Calculated properties

According to r²SCAN, rhombohedral ordered In<sub>1.5</sub>Al<sub>0.5</sub>Se<sub>3</sub> (R3) (under biaxial strain of +0.75% in the (0001) plane) has a volume per atom of 24.6 Å^3/atom.

At the GFN1-xTB (tight binding) level, 2H-silicon carbide (under uniaxial strain of +2.4% in the [1-100] direction) shows a volume per atom of 11.5 Å^3/atom. Measurements on unstrained SiC (P63mc) find a volume of 10.34 Å³/atom (diffraction).

According to LDA, monoclinic Cu1 Nb1 Ru1 W1 (P2/m) has a volume per atom of 14.3 Å^3/atom.

According to HSE, orthorhombic In3 Ni3 Rh3 Sc1 Y2 (Imm2) (under biaxial strain of -0.5% in the (010) plane) has a volume per atom of 16.9 Å^3/atom.

According to GGA-PBEsol, tetragonal Mn1 Ta2 (I4/mmm) has a volume per atom of 15.2 Å^3/atom.

At the GGA-PBEsol level, tetragonal Co1 Cu4 Ni1 (P4/mmm) shows a volume per atom of 11.0 Å^3/atom.

At the rigid-ion Morse (force field) level, SrAl4O7 (C2/c) (-1% biaxial strain in the (001) plane) shows a volume per atom of 12.4 Å^3/atom. In experiments on unstrained SrAl4O7 (C2/c), the volume is 13.03 Å³/atom (diffraction).

At the SevenNet-l3i5 (machine-learned potential) level, cubic silver tetracyanoborate (P-43m) (under uniaxial strain of -3% in the [001] direction) shows a volume per atom of 19.3 Å^3/atom.